DFT results

At the DFT (PBE) level, ReMn2Cu3Al6 [C2/m] (+3% strain applied along the [001] axis) shows a net magnetic moment μ of 0.45 μB/atom.
According to DFT (PBE), DyPtBi [F-43m] ((001) biaxial strain, ε = -1%) (remark: doubtful: the cells may be in different spin or electronic states, so their differences needn't come from the stated change) has a net magnetic moment μ of 1.60 μB/atom.
According to DFT-LDA, K6IrCrF12 [R-3m] (external pressure of 4 GPa) has a net magnetic moment μ of 0.15 μB/atom.
According to DFT-LDA, Mn2FePd9 [P4/mmm] (fixed Mn2FeNi9 cell) has a net magnetic moment μ of 0.94 μB/atom.
According to rev-vdW-DF2, Fe5B2P [I4/mcm] ((001) biaxial strain, ε = +1.5%) has a net magnetic moment μ of 0.97 μB/atom. In experiments on unstrained Fe5B2P (tetragonal Cr5B3 type, I4/mcm), the saturation moment per atom is 1 μB (ceramic, 5 K, SQUID magnetometry).
At the LAK level, Mg2Co3Cu3C2 [P-4m2] (fixed Mg2Co3Pt3C2 cell) shows a net magnetic moment μ of 0.50 μB/atom.
According to DFT-LDA, BaGd [Pm-3m] ((001) biaxial strain, ε = -1%) has a net magnetic moment μ of 3.75 μB/atom.
At the DFT (PBEsol) level, Fe5Ni2Pt [Pm] (at 6 GPa) shows a net magnetic moment μ of 1.76 μB/atom.
At the DFT (PBE) level, MnS [R-3m] (ε = +1.6% along [0001], all other strain components zero) shows a net magnetic moment μ of 0.00 μB/atom.
According to WC, L10 CoPd has a net magnetic moment μ of 1.12 μB/atom. Measurements on CoPd (phase not stated) find a saturation moment per atom of 1.16 μB.
According to DFT (PBE), PbCaFeBiO6 [F-43m] has a net magnetic moment μ of 0.29 μB/atom.
According to PBE+U, Gd2Cu6As5 [I4/mmm] has a net magnetic moment μ of 1.10 μB/atom.
According to RPBE, FeGe2 [Fmmm] (+1% biaxial strain in the (110) plane) has a net magnetic moment μ of 0.00 μB/atom.
According to DFT-LDA, MnTiO2Br2 [Pmm2] (+1% strain applied along the [100] axis) has a net magnetic moment μ of 0.83 μB/atom.
According to DFT-LDA, Ni has a net magnetic moment μ of 0.58 μB/atom. Experimentally, it has a saturation moment per atom of 0.6 μB (fcc).
According to DFT (PBEsol), La2TiGaO6 [P4/mmm] (fixed La2TiScO6 cell) has a net magnetic moment μ of 0.07 μB/atom.